compound & space group & system & experimental value & method & remark & result \\
\hline
TiRu7O16 & Immm & - & - & r2SCAN meta-GGA & - & volume 10.5 Å³ per atom \\
tetragonal Ba17Hf18N36 & P4mm & - & - & r2SCAN meta-GGA & - & density 7.80 g/cm³; energy above competing phases 47 meV/atom; cohesive energy 6.05 eV/atom; states at Fermi level 0.25 per eV per atom \\
monoclinic Ba4CeMn3(PO4)8 & C2/m & - & - & r²SCAN+U & - & density 4.03 g/cm³; energy above competing phases 31 meV/atom \\
cubic HgBe3Te4 & P-43m & interstitial hydrogen (H_i) & - & the study of a defect in DD-RSH-CAM (with r²SCAN+rVV10's lattice and size correction) & - & defect's donor level by DD-RSH-CAM, below the conduction-band bottom 1.22 eV; defect's acceptor level by DD-RSH-CAM, above the valence-band top 0.73 eV; defect's deepest level by DD-RSH-CAM, from the nearer band edge 0.73 eV; formation energy of interstitial H⁺ at the valence-band top, from H2 gas, by DD-RSH-CAM 1.35 eV \\
tetragonal Ac2O2Te & I4/mmm & - & - & HSE06 hybrid DFT & - & calculated least direct gap 3.07 eV \\
rhombohedral Mg3Sc2Al8Te8S10 & R-3m & - & - & HSE06+D3 & - & volume 24.4 Å³ per atom \\
rhombohedral Sr2La2O5 & R-3m & - & - & r²SCAN+rVV10 & - & net moment 0.00 μB per atom \\
monoclinic CoRuSbTe3 & P2_1 & - & - & r²SCAN+rVV10 & - & bulk modulus 109 GPa \\
SrSi & P212121 & - & - & HSE06 hybrid DFT & - & calculated band gap 0.74 eV \\
trigonal Li2CuPO4 & P3_221 & - & - & HSE06 hybrid DFT & - & volume 10.9 Å³ per atom \\
HfZr4Ge3 & I4/mcm & (301) surface & - & r2SCAN meta-GGA & - & surface energy 1.88 J/m² \\
rhombohedral ScHfCu2As3 & R3m & - & - & r2SCAN meta-GGA & - & shear modulus 51 GPa; Young's modulus 133 GPa \\
orthorhombic HfPd & Pnma & - & - & r2SCAN meta-GGA & - & volume 18.5 Å³ per atom \\
In3GaO6 & R-3 & - & - & r2SCAN meta-GGA & - & energy of formation -1.89 eV per atom \\
tetragonal Li3GaAl2As2Te2Br2 & P-4m2 & - & - & r²SCAN+rVV10 & - & energy of formation -1.00 eV per atom \\
triclinic Ni17Rh2O20 & P1 & - & - & r²SCAN+U & - & bulk modulus 203 GPa \\
BaGa2Te4 & I422 & - & - & G₀W₀@r²SCAN (with r²SCAN's spin-orbit coupling added) & - & calculated least direct gap by G0W0 with spin-orbit coupling 1.89 eV; calculated excess of the least direct gap over the band gap by G0W0 with spin-orbit coupling 0.61 eV \\
tetragonal BaIrGe & P4/nmm & - & - & r2SCAN meta-GGA & - & volume 29.0 Å³ per atom \\
rhombohedral Sc2MgN & R-3m & - & - & r2SCAN meta-GGA & the magnetic order is undecided & largest atomic moment 0.37 μB; magnetisation 0.00 T; size of the spin polarisation at Fermi level 0.00 %; lead of parallel spins over the best other order -1 meV per magnetic atom \\
(210)-oriented cubic Sr6Si2O9Te surface & Fm-3m & - & - & r2SCAN meta-GGA & may be polar & surface energy 1.16 J/m² \\
orthorhombic BiScSe3 & Pnma & - & - & r²SCAN+rVV10 & - & net moment 0.00 μB per atom \\
rhombohedral Cs6OTe & R-3m & - & - & r²SCAN+rVV10 & - & exfoliation energy without the dispersion term 10.9 meV/Å² \\
monoclinic La3GaHf5Se3S10 & C2/m & - & - & r2SCAN meta-GGA & - & elongation of the equilibrium shape 1.17; share of the equilibrium shape on its main form of face 90 % \\
(110)-oriented triclinic In2Ga13RhO24 surface & P-1 & - & - & r2SCAN meta-GGA & - & ionization potential 5.76 eV \\
tetragonal CaFeSb2 & P4/nmm & - & - & r2SCAN meta-GGA & - & energy of formation -0.50 eV per atom \\
beta′-molybdic anhydride & P2_1/c & - & MoO3 (orthorhombic alpha-MoO3, Pnma): smallest direct gap 3.2 eV (nanostructure, diffuse reflectance spectroscopy) & HSE06 hybrid DFT & - & calculated least direct gap 2.83 eV \\
tetragonal Cs8Mg32Sb3As21 & P4mm & - & - & r2SCAN meta-GGA & - & net moment 0.00 μB per atom \\
tetragonal NiPt5GaAl & P4/mmm & - & - & r2SCAN meta-GGA & - & bulk modulus 234 GPa \\
orthorhombic IrSn3 & Cmce & - & - & r2SCAN meta-GGA & - & volume 21.9 Å³ per atom \\
tetragonal TiRu2Zn2 & I4/mmm & - & - & r2SCAN meta-GGA & - & bulk modulus 178 GPa \\
monoclinic calcium monoaluminate (CaAl2O4) & P2_1/m & (001) surface plane & - & r2SCAN meta-GGA & - & surface energy 1.29 J/m² \\
monoclinic Ge3Se4S & C2/m & - & - & r²SCAN+rVV10 & - & energy of formation -0.17 eV per atom \\